Computed values

Task: estimate the r2SCAN+rVV10 result for CsAlS₂ (space group C2/c, No. 15).
Answer: volume 28 Å³/atom

Task: estimate the r2SCAN+rVV10 result for Na₂CdSnS₄ (space group I-4, No. 82).
Answer: volume 26 Å³/atom

Q: What does HSE06 give for KGeIO₆ (space group P312, No. 149)?
A: The volume is 15 Å³/atom.

Task: estimate the r2SCAN+rVV10 result for Ba₄Ge₂Te₅Se₃ (space group P1, No. 1).
Answer: volume 35 Å³/atom

Q: What does r2SCAN give for Y₂CH (space group P3m1, No. 156)?
A: The volume is 17 Å³/atom.

Task: estimate the r2SCAN+rVV10 result for ZnBeO₂ (space group I-42d, No. 122).
Answer: volume 9 Å³/atom

Task: estimate the r2SCAN+rVV10 result for Al₂CS (space group I-42d, No. 122).
Answer: volume 15 Å³/atom

Q: What does r2SCAN give for K₃VO₄ (space group I-42m, No. 121)?
A: The volume is 20 Å³/atom.
When K3VO4 (I-42m) is measured, the volume is 17.82 Å³/atom (diffraction).

Task: estimate the HSE06+D3 result for InI2 (space group Pnna).
Answer: volume 41 Å³/atom
When it is measured, the volume is 42.98 Å³/atom (diffraction).

Q: What does r2SCAN+rVV10 give for Nb2Se9 (space group P-1)?
A: The volume is 26 Å³/atom.

Q: What does r2SCAN+rVV10 give for PbY₂O₂ (space group I4/mmm, No. 139)?
A: The volume is 20 Å³/atom.

Task: estimate the r2SCAN+rVV10 result for Tm₂C₂Te (space group C2/c, No. 15).
Answer: volume 19 Å³/atom

Q: What does r2SCAN+rVV10 give for TaBSe (space group R-3m, No. 166)?
A: The volume is 15 Å³/atom.

Task: estimate the r2SCAN result for KPt₂S₃ (space group R-3m, No. 166).
Answer: volume 23 Å³/atom
Experiment gives it a volume of 22.63 Å³/atom (diffraction).

Q: What does HSE06+D3 give for CdIn2SiAs4 (space group I-42m)?
A: The volume is 25 Å³/atom.

Task: estimate the vdW-DF-cx result for Lu₂C (space group R-3m, No. 166).
Answer: volume 20 Å³/atom

Task: estimate the r2SCAN result for Zr3Tc2In (space group P4/mmm).
Answer: volume 19 Å³/atom

Task: estimate the r2SCAN result for CoRu₂S₄ (space group R3m, No. 160).
Answer: volume 16 Å³/atom

Q: What does r2SCAN give for Hf2PSe2 (space group R-3m)?
A: The volume is 23 Å³/atom.

Task: estimate the r2SCAN result for TlLaSe₂ (space group R-3m, No. 166).
Answer: volume 32 Å³/atom

Q: What does r2SCAN give for B2 LaMg (space group Pm-3m)?
A: The volume is 31 Å³/atom.
Experiment gives LaMg (Pm-3m) a volume of 31.05 Å³/atom (diffraction).

Q: What does r2SCAN give for Co₃NiSi₈ (space group Pm-3m, No. 221)?
A: The volume is 13 Å³/atom.

Task: estimate the r2SCAN+rVV10 result for Ba₃HgTl (space group Cmcm, No. 63).
Answer: volume 42 Å³/atom

Task: estimate the r2SCAN result for Ti₅Ga₂C₃ (space group R-3m, No. 166).
Answer: volume 13 Å³/atom